We ran HSE06@PBE on cubic CsPbBr3 (Pm-3m) (+2% uniaxial strain along [110]) and found that its calculated bandgap energy is 1.95 eV.

When Pt2CuAl (P4/mmm) ((100) in-plane biaxial strain of -1%) is calculated with PBE, the calculated bandgap energy is 0.00 eV.

We ran PBEsol on Ta2RuCo (P4/mmm) (remark: not the ground state) and found that its calculated bandgap energy is 0.00 eV.

We ran GW (G0W0@PBE) on Al3PAs2 (Cmc21) (+3% uniaxial strain along [010]) and found that its calculated bandgap energy is 2.18 eV.

When InB5P6 (P-62m) (at 2 GPa) is calculated with PBE+D3(BJ) (remark: doubtful: the gap is so narrow that the bands may be crossed or inverted), the calculated bandgap energy is 0.08 eV.

When InGaS2 (P-6m2) (external pressure of 1 GPa) is calculated with HSE06, the calculated bandgap energy is 1.92 eV.

As measured, Cd0.75Hg0.25Te (alloy, F-43m) has an optical gap of 1.03 eV (film, electrodeposited, annealed at 300 C, optical absorption). When Cd3HgTe4 (P3m1) is calculated with HSE06@PBE, the calculated bandgap energy is 0.86 eV.

We ran rSCAN on Nb6CN2 (P-3m1) ((0001) in-plane biaxial strain of -3%) and found that its calculated bandgap energy is 0.00 eV.

We ran r2SCAN+rVV10 on Pd3CoSe2Te2 (P3m1) ((0001) in-plane biaxial strain of +2.4%) and found that its calculated bandgap energy is 0.00 eV.

When Hf2SnGeO8 (Cmmm) (+1% biaxial strain in the (001) plane) is calculated with HSE06@PBE, the calculated bandgap energy is 3.74 eV.

When SnGeO4 (I4_1md) ((001) in-plane biaxial strain of -1.5%) is calculated with PBE0, the calculated bandgap energy is 3.73 eV.

We ran GW (G0W0@PBEsol) on silicon disulfide (P4_2/nmc) and found that its calculated bandgap energy is 2.79 eV.

When AsTaO4 (Cmmm) is calculated with GW (G0W0@PBE), the calculated bandgap energy is 1.57 eV.

When AlSc4N5 (R-3m) (-1% biaxial strain in the (0001) plane) is calculated with PBE, the calculated bandgap energy is 0.21 eV.

We ran PBE on In3B3P5As (P3m1) (uniaxial strain ∥ [0001]: +2%, transverse dimensions constant) and found that its calculated bandgap energy is 0.00 eV.

When In2GaAlSe6 (Cm) is calculated with HSE06@PBE, the calculated bandgap energy is 1.25 eV.

When LaBiAl2O6 (P4/mmm) is calculated with GW (G0W0@PBEsol), the calculated bandgap energy is 4.12 eV.

When PbAs2S4 (Pnma) (external pressure of 8 GPa) is calculated with HSE06@PBE, the calculated bandgap energy is 0.87 eV.

When TlScF4 (P4/mmm) is calculated with PBE0, the calculated bandgap energy is 6.60 eV.

We ran r2SCANh on CdHgTe2 (P-4m2) and found that its calculated bandgap energy is 0.83 eV.

In the lab, unstrained Cu2WS4 (I-42m) shows a band gap of 2.1 eV (powder, diffuse reflectance). We ran PBE0 on P-copper tungsten sulfide ((001) biaxial strain, ε∥ = +3%, ε⊥ = 0) and found that its calculated bandgap energy is 2.90 eV.

When GaAl4P5 (Imm2) (-0.5% [010] uniaxial strain) is calculated with PBE+D3(BJ), the calculated bandgap energy is 1.56 eV.

Experimentally, MoC (phase not stated) at ambient pressure has a band gap of 0 eV (a metal, no gap). We ran MS2 on gamma-molybdenum monocarbide (external pressure of 12 GPa) and found that its calculated bandgap energy is 0.00 eV.

We ran r2SCAN on CsRbI2 (P-3m1) and found that its calculated bandgap energy is 4.38 eV.

We ran r2SCAN on a sheet of Bi2SeTe2 (uniaxially strained in-plane by +2%, normal to a shortest lattice vector, remaining dimensions unchanged) and found that its calculated bandgap energy is 1.21 eV.

When BaZrAu4Al4 (P4mm) (external pressure of 8 GPa) is calculated with PBE, the calculated bandgap energy is 0.00 eV.

We ran PBE on ZrTi3N4 (Cmmm) (+2% uniaxial strain along [100]) and found that its calculated bandgap energy is 0.00 eV.

In the lab, PbTe (Fm-3m) shows a band gap of 0.3 eV (298 K). When B1 lead(II) telluride is calculated with HSEsol, the calculated bandgap energy is 1.01 eV.

When InGaAl2N4 (Cm) (+4.5% [001] uniaxial strain) is calculated with GLLB-SC, the calculated bandgap energy is 2.47 eV.

When CdHgSTe (Pmm2) ((001) in-plane biaxial strain of +2%) is calculated with PBE0, the calculated bandgap energy is 1.27 eV.

When SnPb3SSe2Te (Fmm2) is calculated with HSE06 (remark: doubtful: the step to a band edge, which was taken from another method's bands, may not hold here), the calculated bandgap energy is 0.00 eV.

We ran r2SCAN+D3(BJ) on KBiO2 (R-3m) (external pressure of 7.5 GPa) and found that its calculated bandgap energy is 1.24 eV.